(100)-oriented V-phase AlSc2Si2 surface, 19.6 Å thin film
functional: LDA
remark: doubtful: it includes the strain energy of another functional's geometry
specific surface energy: 1.75 J m⁻²

(100)-oriented FeSO4 surface in Pmn21, 11.9 Å thin film
functional: HISS
remark: not the ground state
conduction band minimum below the vacuum level: 2.47 eV

intermetallic La3Pt2CuIn3 in P-62m
functional: SevenNet-l3i5 (machine-learned potential)
formation energy from the elements: -0.83 eV/atom

SnGe2 in Imma, (110) surface, 4.0 Å film, hydrogen-capped
functional: r²SCAN
computed lowest direct bandgap: 3.238 eV

platinum nickel silicide (PtNi2Si3) in R3m, (11-20) surface, 7.4 Å thin film
functional: r²SCAN+rVV10
remark: doubtful: the cells may differ in a second way, such as a distortion that only some of them made, so their differences needn't come from the stated change
work function φ: 4.95 eV

Ti5Co7 in P-3m1, (10-10) surface, 4.1 Å film
functional: r²SCAN
remark: doubtful
computed bandgap energy: 0.00 eV

tin germanide (SnGe) in P21, (100) surface, d_slab = 12.6 Å, hydrogen termination
functional: HSE
computed bandgap energy: 1.07 eV

zinc carbide (ZnC) in P63/mmc, Ni atom occupying a Zn lattice site, 25% Ni doping
functional: r²SCAN+rVV10
density of states N(E) averaged over approximately EF ± 0.4 eV: 0.294 states/eV per atom

platinum telluride (PtTe2) in C2/m
functional: LDA
V/N: 25.6 A^3/atom
expt.: PtTe2 (P-3m1): volume 24.43 Å³/atom (diffraction)

aluminum antimonide (AlSb)
functional: SOGGA11
compression modulus: 55 GPa
expt.: bulk modulus 58.2 GPa

BS2 in P21/c, Ge atom occupying a B lattice site (site 2 of 2), site fraction 1/8
functional: LDA
remark: doubtful
substitution energy E_sub: 1.37 eV

SrCa2Zn2 in P4/mbm, Cd substituting for Zn, 1 in 12
functional: r²SCAN
density of states N(E) averaged over approximately EF ± 0.4 eV: 0.727 states/eV per atom

ZrAsS in C2/m, neutral N interstitial defect, periodic cell with 30 atoms
functional: r²SCAN+SOC
density of states N(E) averaged over approximately EF ± 0.4 eV: 0.121 states/eV per atom

(11-20)-oriented intermetallic PtCu4Ga surface in P-3m1, 8.3 Å thin film
functional: GGA-PBEsol
work function φ: 4.94 eV

gold tin telluride (AuSn3Te4) in R3m
functional: vdW-DF3-opt1
density of states N(E) averaged over approximately EF ± 0.4 eV: 0.388 states/eV per atom

scandium copper telluride (Sc6CuTe2) in P-62m, I atom occupying a Te lattice site, site fraction 1/6
functional: r²SCAN
density of states N(E) averaged over approximately EF ± 0.4 eV: 0.972 states/eV per atom